DFT results

crystal, symmetry, case, method, remark, result, experiment
Nb2VN3, "Immm, orthorhombic", under 4.5 GPa, PBEsol, -, electronic density of states near the Fermi level (within about 0.2 eV) 0.593 states/eV per atom; near-E_F spin polarization 15.84 %; maximum spin magnetic moment on a single atom 0.808 μB, -
ordered W0.25Mo0.75O3, "Pm, monoclinic", "+2.4% equibiaxial strain in (001), other strain components zero", r2SCAN+rVV10, -, calculated band gap 2.20 eV, -
W3MoO12, P4/mmm, -1% uniaxial strain along [001], PBEsol, -, average volume per atom 13.6 Å3/atom, -
TiO2(B), C2/m, -1.2% biaxial strain in the (010) plane, GFN1-xTB (tight binding), -, average volume per atom 10.4 Å3/atom, unstrained TiO2 (P42/mnm): volume = 10.41 Å³/atom (diffraction)
Pd3TeSe5, "P3m1, trigonal", -, LDA, -, ΔE_f -0.31 eV/atom, -
Cr2SSe, P4mm, -, LDA, -, electronic density of states near the Fermi level (within about 0.2 eV) 0.882 states/eV per atom; average Fermi velocity 2.253 10⁵ m/s; near-E_F spin polarization 40.53 %; maximum spin magnetic moment on a single atom 0.303 μB, -
Pb2Cd3S4Se, Imm2, -, PBE, doubtful, electron effective mass 0.33 mₑ, -
YScTa2O8, C2, -, LDA, -, shortest O nearest-neighbour distance 1.867 Å; distance from O to its farthest first-shell neighbor 1.955 Å, -
ordered Ga0.75Al0.25As, "Pm, monoclinic", under +4.5% shear between [001] and [100], LDA, -, harmonic mean of the directional hole effective masses 0.137 mₑ; energy relative to the unstrained structure 4.875 meV per atom; shearing stress (τ) 1.562 GPa, -
LaScAl2O6, "P2_1/c, monoclinic", -, PBEsol, -, electron effective mass 0.57 mₑ, -
W3Pt, "Pm-3m, cubic", -, LDA, -, elastic stiffness coefficient c44 207.6 GPa; Voigt-Reuss-Hill Poisson ratio ν_VRH 0.323; polycrystalline P-wave velocity 5.096 km/s; transverse acoustic velocity v_T in polycrystalline form 2.607 km/s; Debye temperature derived from elastic moduli 351.6 K, -
Bi3SbTe6, -, "2D sheet, biaxial strain ε_∥ = -3%", MACE-MPA-0+D3(BJ) (machine-learned potential), -, energy relative to the unstrained structure 13.53 meV per atom; average in-plane stress (tensile positive) -2.323 N/m, -
Mg2SnTiO6, P4/mmm, at 3 GPa, PBEsol, -, lattice constant a 5.475 Å; cell length c 3.887 Å; density ρ 4.435 g cm⁻³; average nearest-neighbor distance 2.078 Å; average Mg-site bond length (12 nearest neighbors) 2.741 Å, -
ordered W0.375Mo0.625, "Cmm2, orthorhombic", uniaxial strain ∥ [100]: +3.6%, r2SCAN, -, distance from W to its farthest first-shell neighbor 2.761 Å; average transverse strain -0.934 %, -
Mn3Ni3SbP2, "P-6, hexagonal", +2.4% (0001) biaxial strain, r2SCAN+rVV10, -, electronic density of states near the Fermi level (within about 0.2 eV) 0.611 states/eV per atom; near-E_F spin polarization -22.15 %; maximum spin magnetic moment on a single atom 3.368 μB, -
Ag3Cu3N2, "P-4m2, tetragonal", -, PBE, -, lattice constant a 4.092 Å; cell length c 8.158 Å; density ρ 6.590 g cm⁻³; average nearest-neighbor distance 2.008 Å; shortest Cu nearest-neighbour distance 1.898 Å; distance from Cu to its farthest first-shell neighbor 2.046 Å, -
wurtzite cadmium oxide, -, +2% (0001) biaxial strain, r2SCAN, -, energy relative to the unstrained structure 1.165 meV per atom; ⟨σ_∥⟩ (tension positive) -1.218 GPa, -
lithium bismuthate, "R-3c, rhombohedral", -, PBE, -, G_H 62.29 GPa; modulus of elasticity (Hill average) 156.2 GPa; elastic stiffness coefficient c11 191.5 GPa; elastic stiffness coefficient c12 66.38 GPa; elastic stiffness coefficient c13 69.99 GPa, -
wurtzite indium phosphide, -, uniaxial strain ∥ [1-100]: -1.6%, PBEsol, -, average transverse strain 0.446 %, -
magnesium germanium nitride, "R-3m, rhombohedral", +2% (0001) biaxial strain, PBEsol, -, lattice constant a 3.024 Å; cell length c 14.85 Å; density ρ 5.295 g cm⁻³; average nearest-neighbor distance 2.104 Å; shortest N nearest-neighbour distance 2.065 Å; distance from N to its farthest first-shell neighbor 2.220 Å, "unstrained MgGeN2 (Pna21): density = 4.41 g/cm³ (X-ray density, X-ray powder diffraction)"
Mo5Cr2, "Fmmm, orthorhombic", -1% (001) biaxial strain, PBEsol, -, average volume per atom 14.1 Å3/atom, -
TaSnS2Te2, "Imm2, orthorhombic", -, PBEsol, -, electronic density of states near the Fermi level (within about 0.4 eV) 0.447 states/eV per atom, -
CoTiO2Br2, -, "2D sheet, uniaxial strain ε_yy = -2%, y in-plane and ⊥ shortest lattice vector", LDA, -, total magnetic moment per atom 0.50 μB/atom, -
ordered Cd0.5Zn0.5S, "P-4m2, tetragonal", -, PBE, -, average volume per atom 23.0 Å3/atom, -